First-principles data

With optB86b-vdW, we obtain for HfRh3 (Pm-3m) a vL of 5.46 km s⁻¹, a shear wave velocity of 3.02 km s⁻¹ and a TD of 403 K. In the lab, HfRh3 (Pm-3m) shows a Debye temperature of 400 K (calorimetric, annealed 3 h at 1700 C). With vdW-DF3-opt2, we obtain for Os (P63/mmc) a vL of 5.88 km s⁻¹, a shear wave velocity of 3.47 km s⁻¹ and a TD of 473 K. In experiments on it, the longitudinal speed of sound is 5750 m/s, or 5.75 km/s (polycrystal, 293 K), the transverse speed of sound is 3340 m/s (hcp) and the Debye temperature is 500 K (compiled low-temperature limit). Calculations on B1 BaTe with revPBE yield a computed bandgap energy of 1.80 eV. Calculations on BaPd(IO₃)₄ (#1) with vdW-DF2 yield a V/N of 18.3 Å³/atom. Experiment gives BaPd(IO3)4 (P1) a volume of 16.60 Å³/atom (293 K, diffraction).